First-principles data

AuRhCuZn (F-43m)
functional: MS2
DOS near EF (about ±0.2 eV): 0.212 states/eV per atom
average electron speed at the Fermi level: 8.166 10⁵ m/s

TaZr3C2N2 (No. 187), at the lattice parameters of TaNb3C2N2
functional: HSE
DOS near EF (about ±0.2 eV): 0.304 states/eV per atom

CaZrPd2 (No. 123)
functional: optB88-vdW
DOS near EF (about ±0.2 eV): 0.668 states/eV per atom

DyIrSi3 (No. 107), uniaxial ε_[100] = +2%, ε⊥ = 0
functional: r²SCAN
remark: doubtful: the cells may be in different spin or electronic states, so their differences needn't come from the stated change
DOS near EF (about ±0.2 eV): 0.689 states/eV per atom
near-EF spin polarization: -63.87 %
maximum site-projected spin moment: 4.554 μB
E_strain: -11.75 meV atom⁻¹
uniaxial normal stress (compression negative): 3.540 GPa
experiment: unstrained DyIrSi3 (I4mm): ordered moment 8.7 μB (for Dy, average moment, incommensurate modulated structure, 161Dy Mossbauer)

Ca2Au (Cmce), +1% uniaxial strain along [100]
functional: BLYP
DOS near EF (about ±0.2 eV): 0.834 states/eV per atom

CrB-type YGe (Cmcm), -1.6% biaxial strain in the (001) plane
functional: WC
DOS near EF (about ±0.2 eV): 0.537 states/eV per atom
average electron speed at the Fermi level: 4.327 10⁵ m/s

rock-salt indium monoarsenide, ε_biax = -2% in the (001) plane
functional: AM05
DOS near EF (about ±0.2 eV): 0.553 states/eV per atom
average electron speed at the Fermi level: 8.381 10⁵ m/s

Ag3CuAl2 (No. 156)
functional: OFR2
DOS near EF (about ±0.2 eV): 0.262 states/eV per atom

Hf3S2Se3Te (No. 156), ε_biax = -0.8% in the (0001) plane
functional: r2SCAN+D3(BJ)
DOS near EF (about ±0.2 eV): 0.171 states/eV per atom
E_strain: 1.531 meV atom⁻¹
avg. in-plane stress (+ = tension): -1.145 GPa

MgCu4S3Te2 (No. 160)
functional: LDA
DOS near EF (about ±0.2 eV): 0.686 states/eV per atom

La2Zn3 (P-3m1), on the lattice of Sr2Zn3
functional: LDA (VWN)
DOS near EF (about ±0.2 eV): 1.074 states/eV per atom

Ga2AlBSb4 (No. 156), ε_biax = +2% in the (0001) plane
functional: GGA-PBEsol
DOS near EF (about ±0.2 eV): 0.060 states/eV per atom
E_strain: 8.076 meV atom⁻¹
avg. in-plane stress (+ = tension): 2.396 GPa

Zr2O (No. 164)
functional: LDA
DOS near EF (about ±0.2 eV): 0.333 states/eV per atom
average electron speed at the Fermi level: 4.647 10⁵ m/s

LaCoAl6 (No. 123)
functional: r²SCAN
DOS near EF (about ±0.2 eV): 0.395 states/eV per atom

WFe4 (No. 139)
functional: GGA-PBEsol
DOS near EF (about ±0.2 eV): 0.703 states/eV per atom
near-EF spin polarization: 17.06 %
shear modulus (VRH average): 86.79 GPa
E_Hill: 232.2 GPa
C11: 301.3 GPa
C12: 192.8 GPa

D03 Fe3Ga
functional: GGA-PBEsol
DOS near EF (about ±0.2 eV): 0.842 states/eV per atom
average electron speed at the Fermi level: 2.559 10⁵ m/s
near-EF spin polarization: -39.78 %
maximum site-projected spin moment: 2.381 μB
experiment: ordered moment 2.5 μB (for Fe)